DFT-r2SCAN gives PtThAsN [P4/nmm, no. 129] (spin-paired calculation) a volume per atom of 18.5 Å^3/atom.
DFT-r2SCAN gives CdSrSi [P6$_{3}$/mmc, no. 194] a volume per atom of 26.6 Å^3/atom.
DFT-r2SCAN predicts that CrCo4Ga2Si [P4/mmm] has a volume per atom of 11.2 Å^3/atom.
DFT-r2SCAN gives Li2SiAs2 [Pna21] a volume per atom of 18.5 Å^3/atom.
DFT-PBE gives Ta4ReOs3 [Im-3m] a volume per atom of 16.2 Å^3/atom.
DFT-r2SCAN gives Cu$_{2}$Li$_{4}$S$_{3}$ [P$\bar{1}$, no. 2] a volume per atom of 16.3 Å^3/atom.
DFT-r2SCAN predicts that K2NiF6 [Fm-3m] has a volume per atom of 14.4 Å^3/atom.
r²SCAN+U predicts that V$_{2}$AlLiO$_{4}$ [P2/m, no. 10] has a volume per atom of 8.9 Å^3/atom.
DFT-HSE06 predicts that SnBiCs$_{5}$Te$_{3}$ [P1, no. 1] has a volume per atom of 57.2 Å^3/atom.
DFT-r2SCAN gives UB2O6 [C2/c] a volume per atom of 13.0 Å^3/atom. Experimentally, it has a volume of 12.85 Å³/atom (diffraction).
DFT-HSE06 predicts that Th2N2Se [P-3m1] has a volume per atom of 20.1 Å^3/atom.
DFT-r2SCAN predicts that Mn$_{6}$Li$_{2}$Na$_{3}$P$_{6}$ [Cmm2, no. 35] has a volume per atom of 18.5 Å^3/atom.
r²SCAN+rVV10 gives SnCaTl$_{2}$Te$_{4}$ [I$\bar{4}$2m, no. 121] a volume per atom of 33.6 Å^3/atom.
DFT-HSE06 gives Ag$_{3}$Lu$_{4}$F$_{15}$ [P$\bar{6}$, no. 174] a volume per atom of 12.8 Å^3/atom.
r²SCAN+U gives VSrO$_{3}$ [I4/mcm, no. 140] a volume per atom of 11.5 Å^3/atom. Experiment gives VSrO3 (Pm-3m) a volume of 11.33 Å³/atom (diffraction).
DFT-r2SCAN gives HgBF$_{4}$ [P$\bar{6}$m2, no. 187] a volume per atom of 16.7 Å^3/atom.
DFT-PBE gives BeRbF$_{3}$ [Pm$\bar{3}$m, no. 221] a volume per atom of 11.5 Å^3/atom.
r²SCAN+U gives Mn$_{2}$NiLi$_{3}$O$_{6}$ [C2, no. 5] a volume per atom of 8.8 Å^3/atom.
DFT-r2SCAN predicts that Sn [C2/m, no. 12] has a volume per atom of 34.1 Å^3/atom. In the lab, Sn (I41/amd) shows a volume of 27.06 Å³/atom (298 K, diffraction).
DFT-r2SCAN predicts that AlBeCo [I4mm, no. 107] has a volume per atom of 10.4 Å^3/atom.
r²SCAN+rVV10 gives NHCl [Cm] a volume per atom of 17.2 Å^3/atom.
DFT-r2SCAN predicts that VHfP [Pnma, no. 62] has a volume per atom of 14.8 Å^3/atom.
DFT-r2SCAN gives PbInPd$_{6}$ [Fm$\bar{3}$m, no. 225] a volume per atom of 16.4 Å^3/atom.
DFT-r2SCAN gives FeMnCu$_{3}$S$_{4}$ [I$\bar{4}$2m, no. 121] a volume per atom of 17.4 Å^3/atom.
DFT-PBE gives Na2PdO3 [C2/m] a volume per atom of 11.5 Å^3/atom.
r²SCAN+U gives FeNi$_{3}$Cs$_{4}$O$_{8}$ [Cm, no. 8] a volume per atom of 19.1 Å^3/atom.
DFT-r2SCAN gives NiRbF$_{4}$ [I4/mcm, no. 140] a volume per atom of 14.0 Å^3/atom.
DFT-r2SCAN predicts that InCoHf$_{6}$ [P4mm, no. 99] has a volume per atom of 20.6 Å^3/atom.
DFT-r2SCAN predicts that MgCr3O6 [R3] has a volume per atom of 9.6 Å^3/atom.
r²SCAN+rVV10 gives TlZn$_{4}$As$_{3}$ [Amm2, no. 38] a volume per atom of 21.8 Å^3/atom.
r²SCAN+rVV10 gives In$_{2}$NaRbTe$_{4}$ [P4/mcc, no. 124] a volume per atom of 33.2 Å^3/atom.
DFT-r2SCAN gives ZnCo$_{4}$Mn$_{2}$Mg [P4/mmm, no. 123] a volume per atom of 12.2 Å^3/atom.